First-principles data

* FIOSn2 [Cmme]: r²SCAN+rVV10 electron effective mass for density of states calculations 0.41 m_0, electron effective mass in the lightest direction 0.24 m_0, electron effective mass in the heaviest direction 0.60 m_0, interband spacing to the next-higher band at the electron band edge 1.15 eV, m*_DOS,h 2.65 m_0, hole effective mass in the lightest direction 0.61 m_0
* Br6Cd2Sr [R-3]: r2SCAN meta-GGA electron effective mass for density of states calculations 0.37 m_0, electron effective mass in the lightest direction 0.37 m_0, electron effective mass in the heaviest direction 0.41 m_0, interband spacing to the next-higher band at the electron band edge 1.29 eV, m*_DOS,h 9.01 m_0, hole effective mass in the lightest direction 1.76 m_0
* lithium gallate (LiGaO2) [Pmc21]: r²SCAN+rVV10 electron effective mass for density of states calculations 0.38 m_0, electron effective mass in the lightest direction 0.34 m_0, electron effective mass in the heaviest direction 0.43 m_0, interband spacing to the next-higher band at the electron band edge 3.18 eV, m*_DOS,h 4.49 m_0, hole effective mass in the lightest direction 1.45 m_0
* Pb3(BO3)2 [C2/m]: r2SCAN meta-GGA electron effective mass for density of states calculations 1.65 m_0, electron effective mass in the lightest direction 0.43 m_0, electron effective mass in the heaviest direction 1.20 m_0, interband spacing to the next-higher band at the electron band edge 0.71 eV, m*_DOS,h 3.30 m_0, hole effective mass in the lightest direction 0.61 m_0
* Br6Na2Te [R-3]: r2SCAN meta-GGA electron effective mass for density of states calculations 4.89 m_0, electron effective mass in the lightest direction 1.16 m_0, electron effective mass in the heaviest direction 3.16 m_0, interband spacing to the next-higher band at the electron band edge 0.29 eV, m*_DOS,h 10.81 m_0, hole effective mass in the lightest direction 5.56 m_0
* HgCd2F6 [Immm]: r²SCAN+rVV10 electron effective mass for density of states calculations 0.39 m_0, electron effective mass in the lightest direction 0.39 m_0, electron effective mass in the heaviest direction 0.40 m_0, interband spacing to the next-higher band at the electron band edge 4.29 eV, m*_DOS,h 8.75 m_0, hole effective mass in the lightest direction 2.68 m_0
* GaGeLiO4 [P4122]: r²SCAN+rVV10 electron effective mass for density of states calculations 0.35 m_0, electron effective mass in the lightest direction 0.35 m_0, electron effective mass in the heaviest direction 0.36 m_0, interband spacing to the next-higher band at the electron band edge 1.58 eV, m*_DOS,h 13.22 m_0, hole effective mass in the lightest direction 4.43 m_0
* lead metagermanate (PbGeO3) [R-3]: r2SCAN meta-GGA electron effective mass for density of states calculations 3.13 m_0, electron effective mass in the lightest direction 0.76 m_0, electron effective mass in the heaviest direction 1.61 m_0, interband spacing to the next-higher band at the electron band edge 1.10 eV, m*_DOS,h 1.27 m_0, hole effective mass in the lightest direction 0.95 m_0
* F6GaTl [Pmmm]: r2SCAN meta-GGA electron effective mass for density of states calculations 0.46 m_0, electron effective mass in the lightest direction 0.39 m_0, electron effective mass in the heaviest direction 0.55 m_0, interband spacing to the next-higher band at the electron band edge 4.02 eV, m*_DOS,h 9.76 m_0, hole effective mass in the lightest direction 2.94 m_0
* BiCdClO2 [P21/m]: r²SCAN+rVV10 electron effective mass for density of states calculations 0.72 m_0, electron effective mass in the lightest direction 0.46 m_0, electron effective mass in the heaviest direction 0.96 m_0, interband spacing to the next-higher band at the electron band edge 0.96 eV, m*_DOS,h 3.66 m_0, hole effective mass in the lightest direction 1.77 m_0
* YBiCl6 [Amm2]: r²SCAN+rVV10 electron effective mass for density of states calculations 0.70 m_0, electron effective mass in the lightest direction 0.40 m_0, electron effective mass in the heaviest direction 1.28 m_0, interband spacing to the next-higher band at the electron band edge 0.94 eV, m*_DOS,h 2.59 m_0, hole effective mass in the lightest direction 1.56 m_0
* lithium hexafluoroplumbate (Li2PbF6) [R-3]: r²SCAN+rVV10 electron effective mass for density of states calculations 1.00 m_0, electron effective mass in the lightest direction 1.02 m_0, electron effective mass in the heaviest direction 1.06 m_0, interband spacing to the next-higher band at the electron band edge 5.00 eV, m*_DOS,h 12.56 m_0, hole effective mass in the lightest direction 2.37 m_0
* Hg2Br2ClF [Cm]: r²SCAN+rVV10 electron effective mass for density of states calculations 0.47 m_0, electron effective mass in the lightest direction 0.36 m_0, electron effective mass in the heaviest direction 0.66 m_0, interband spacing to the next-higher band at the electron band edge 1.59 eV, m*_DOS,h 3.59 m_0, hole effective mass in the lightest direction 1.31 m_0
* F6InY [P21/m]: r²SCAN+rVV10 electron effective mass for density of states calculations 0.59 m_0, electron effective mass in the lightest direction 0.54 m_0, electron effective mass in the heaviest direction 0.69 m_0, interband spacing to the next-higher band at the electron band edge 1.92 eV, m*_DOS,h 8.10 m_0, hole effective mass in the lightest direction 2.16 m_0
* BiCl6Li2Na [R-3]: r²SCAN+rVV10 electron effective mass for density of states calculations 6.75 m_0, electron effective mass in the lightest direction 1.63 m_0, electron effective mass in the heaviest direction 5.17 m_0, interband spacing to the next-higher band at the electron band edge 0.30 eV, m*_DOS,h 6.57 m_0, hole effective mass in the lightest direction 2.72 m_0
* Be2F6Hg [C2/c]: r²SCAN+rVV10 electron effective mass for density of states calculations 0.75 m_0, electron effective mass in the lightest direction 0.63 m_0, electron effective mass in the heaviest direction 0.91 m_0, interband spacing to the next-higher band at the electron band edge 1.60 eV, m*_DOS,h 9.96 m_0, hole effective mass in the lightest direction 3.13 m_0
* Cd2Cl6Hg [P-1]: r²SCAN+D4 electron effective mass for density of states calculations 0.57 m_0, minimum CB to CB+1 separation ΔE_min around the CBM 1.34 eV, electron effective mass in the lightest direction 0.51 m_0, electron effective mass in the heaviest direction 0.69 m_0, interband spacing to the next-higher band at the electron band edge 1.46 eV, m*_DOS,h 7.14 m_0
* alpha-gallium oxide: r²SCAN+rVV10 electron effective mass for density of states calculations 0.25 m_0, electron effective mass in the lightest direction 0.26 m_0, electron effective mass in the heaviest direction 0.26 m_0, interband spacing to the next-higher band at the electron band edge 4.00 eV, m*_DOS,h 6.87 m_0, hole effective mass in the lightest direction 1.86 m_0; vs experiment: Ga2O3 (alpha (corundum, rhombohedral), R-3c): electron mass = 0.297 m_e (film, in the basal plane, infrared ellipsometry)
* cubic lead zirconate: r²SCAN+rVV10 electron effective mass for density of states calculations 0.63 m_0, electron effective mass in the lightest direction 0.30 m_0, electron effective mass in the heaviest direction 0.30 m_0, interband spacing to the next-higher band at the electron band edge 1.47 eV, m*_DOS,h 8.30 m_0, hole effective mass in the lightest direction 1.61 m_0
* LiYF4 [I41/a]: r²SCAN+rVV10 electron effective mass for density of states calculations 6.13 m_0, electron effective mass in the lightest direction 9.79 m_0, electron effective mass in the heaviest direction 12.81 m_0, interband spacing to the next-higher band at the electron band edge 0.13 eV, m*_DOS,h 20.62 m_0, hole effective mass in the lightest direction 8.36 m_0
* cadmium metaarsenate (CdAs2O6) [P-31m]: r²SCAN+rVV10 electron effective mass for density of states calculations 0.29 m_0, electron effective mass in the lightest direction 0.28 m_0, electron effective mass in the heaviest direction 0.34 m_0, interband spacing to the next-higher band at the electron band edge 2.94 eV, m*_DOS,h 7.30 m_0, hole effective mass in the lightest direction 1.50 m_0
* Na2SnCl6 [P-31m]: r²SCAN+rVV10 electron effective mass for density of states calculations 0.62 m_0, electron effective mass in the lightest direction 0.55 m_0, electron effective mass in the heaviest direction 0.71 m_0, interband spacing to the next-higher band at the electron band edge 4.27 eV, m*_DOS,h 18.21 m_0, hole effective mass in the lightest direction 4.25 m_0
* indium fluoride (InF3) [R-3c]: r²SCAN+rVV10 electron effective mass for density of states calculations 0.49 m_0, electron effective mass in the lightest direction 0.46 m_0, electron effective mass in the heaviest direction 0.52 m_0, m*_DOS,h 23.30 m_0, hole effective mass in the lightest direction 6.10 m_0, largest principal effective mass of holes 7.84 m_0
* AlF6Tl [P21/c]: r²SCAN+rVV10 electron effective mass for density of states calculations 0.71 m_0, electron effective mass in the lightest direction 0.71 m_0, electron effective mass in the heaviest direction 0.76 m_0, interband spacing to the next-higher band at the electron band edge 1.22 eV, m*_DOS,h 8.34 m_0, hole effective mass in the lightest direction 2.93 m_0
* MgIn2O2Cl4 [C2/m]: r2SCAN meta-GGA electron effective mass for density of states calculations 0.47 m_0, electron effective mass in the lightest direction 0.38 m_0, electron effective mass in the heaviest direction 0.58 m_0, interband spacing to the next-higher band at the electron band edge 1.80 eV, m*_DOS,h 7.38 m_0, hole effective mass in the lightest direction 2.84 m_0
* calcium stannate (CaSnO3) [R3c]: r²SCAN+rVV10 electron effective mass for density of states calculations 0.40 m_0, electron effective mass in the lightest direction 0.35 m_0, electron effective mass in the heaviest direction 0.44 m_0, interband spacing to the next-higher band at the electron band edge 3.32 eV, m*_DOS,h 5.17 m_0, hole effective mass in the lightest direction 2.20 m_0
* As2HgO8Th [I-4m2]: r²SCAN+rVV10 electron effective mass for density of states calculations 0.39 m_0, electron effective mass in the lightest direction 0.37 m_0, electron effective mass in the heaviest direction 0.44 m_0, interband spacing to the next-higher band at the electron band edge 2.86 eV, m*_DOS,h 2.92 m_0, hole effective mass in the lightest direction 0.86 m_0
* BeF5In [Pnma]: r²SCAN+rVV10 electron effective mass for density of states calculations 0.64 m_0, electron effective mass in the lightest direction 0.59 m_0, electron effective mass in the heaviest direction 0.74 m_0, interband spacing to the next-higher band at the electron band edge 1.40 eV, m*_DOS,h 11.26 m_0, hole effective mass in the lightest direction 7.13 m_0
* AsClF4 [P1]: r²SCAN+rVV10 electron effective mass for density of states calculations 1.10 m_0, electron effective mass in the lightest direction 0.76 m_0, electron effective mass in the heaviest direction 1.62 m_0, interband spacing to the next-higher band at the electron band edge 3.87 eV, m*_DOS,h 12.04 m_0, hole effective mass in the lightest direction 3.48 m_0
* magnesium tungstate (MgWO4) [F-43m]: r2SCAN meta-GGA electron effective mass for density of states calculations 5.75 m_0, electron effective mass in the lightest direction 2.93 m_0, electron effective mass in the heaviest direction 2.93 m_0, interband spacing to the next-higher band at the electron band edge 0.60 eV, m*_DOS,h 16.49 m_0, hole effective mass in the lightest direction 3.83 m_0
* BiClI2O6 [C2]: r2SCAN meta-GGA electron effective mass for density of states calculations 5.01 m_0, electron effective mass in the lightest direction 0.71 m_0, electron effective mass in the heaviest direction 2.01 m_0, interband spacing to the next-higher band at the electron band edge 0.76 eV, m*_DOS,h 1.04 m_0, hole effective mass in the lightest direction 0.86 m_0
* IF5 [Cm]: r2SCAN meta-GGA electron effective mass for density of states calculations 11.47 m_0, electron effective mass in the lightest direction 2.63 m_0, electron effective mass in the heaviest direction 20.75 m_0, interband spacing to the next-higher band at the electron band edge 1.20 eV, m*_DOS,h 13.38 m_0, hole effective mass in the lightest direction 7.46 m_0